| formula | symmetry | case | method | volume [Å³ per atom] | measured |
|---|---|---|---|---|---|
| Pb2Si3C5 | C2, #5 | - | DFT-PBEsol | 13.1 | - |
| Fe3GaO6 | R3 | -1% biaxial strain in the (0001) plane | MACE-MPA-0 (machine-learned potential) | 10.5 | - |
| YSb5O12 | R-3m | - | DFT-PBEsol | 13.6 | - |
| ordered Cd0.5Mg0.5SnO3 | R3, #146 | - | MACE-MPA-0 (machine-learned potential) | 12.5 | - |
| AlGaO3 | R-3, #148 | -1% [11-20] uniaxial strain | MACE-MPA-0 (machine-learned potential) | 9.3 | - |
| Li3PS4 | I-42m | -0.75% biaxial strain in the (110) plane | MACE-MPA-0 (machine-learned potential) | 19.6 | - |
| GdAgAl3 | I4mm | - | MACE-MPA-0 (machine-learned potential) | 20.1 | - |
| ZnMn | Pm-3m, #221 | - | PET-OMat-S (machine-learned potential) | 13.6 | volume = 14.47 Å³/atom (diffraction) |
| Li2Co3TaO8 | R-3m | -2% uniaxial strain along [0001] | DFT-PBEsol | 9.4 | - |
| AgCu2Br3 | Cmcm | - | MACE-MPA-0 (machine-learned potential) | 27.8 | - |
| ordered Mg0.25Cd0.5Zn0.25Se | I-4, #82 | biaxial ε∥ = +2.4%, (001) plane | DFT-PBE | 27.8 | - |
| BP | P-6m2 | - | r2SCAN+rVV10 | 16.3 | BP (F-43m): volume = 11.68 Å³/atom (diffraction) |
| fluorite cadmium fluoride | Fm-3m, #225 | - | DFT-PBEsol | 13.2 | volume = 13.03 Å³/atom (diffraction) |
| BiSb3Se3Te3 | R3m, #160 | pressurized to 6 GPa | r2SCAN+D3(BJ) | 26.9 | - |
| Co5AgCu2 | Pm | - | EAM (force field) | 12.2 | - |
| A15 SnZr3 | - | - | DFT (LDA) | 21.2 | volume = 22.31 Å³/atom (diffraction) |